DFT results

Calculations on BiTiO3 (Pm-3m) with MACE-MPA-0 (machine-learned potential) (remark: without LO-TO splitting) yield a highest optical phonon frequency at Γ of 482 1/cm. Calculations on Co4YSrO7 (C2) with PBE+U yield a unit cell dimension a of 8.778 angstrom, a unit-cell edge length b of 8.977 angstrom, a lattice parameter c of 6.191 angstrom and an angle β between the conventional lattice vectors a and c of 134.7 deg. Experiment gives FeGeO3 (C2/c) a = 9.787, b = 9.132, c = 5.195 Å (powder, X-ray diffraction, on the paper's own axes). With PBE, we obtain for iron metagermanate (FeGeO3) (C2/c) ((001) biaxial strain, ε = +3%) a unit cell dimension a of 10.82 angstrom, a unit-cell edge length b of 9.363 angstrom, a lattice parameter c of 5.482 angstrom, a crystal density of 4.577 g/cc, a nearest-neighbor distance averaged over all atoms of 1.822 angstrom and a minimum distance from Fe to its nearest neighbors of 1.962 angstrom. Calculations on TiZrBa2O6 (P4mm) (initial structure: P4mm) with GLLB-SC yield a computed direct band gap of 4.702 eV. Calculations on AlIn2As3 (P3m1) (-3.6% [11-20] uniaxial strain) with PBEsol yield a unit cell dimension a of 4.207 angstrom, a lattice parameter c of 10.37 angstrom, a crystal density of 5.159 g/cc, a nearest-neighbor distance averaged over all atoms of 2.525 angstrom, a minimum distance from In to its nearest neighbors of 2.583 angstrom and a first-shell In bond distance (max.) of 2.634 angstrom. Calculations on TaHfSe4 (C2/m) with optB86b-vdW (remark: doubtful: it includes the strain energy of another functional's geometry) yield a formation energy per atom of -1.05 eV per atom. With PBEsol, we obtain for ordered KCl0.8I0.2 (R-3m) (at 4 GPa) an εs of 4.3. With PBEsol, we obtain for RuCo (R-3m) (remark: not the ground state) a total magnetic moment per atom of 0.28 μB per atom.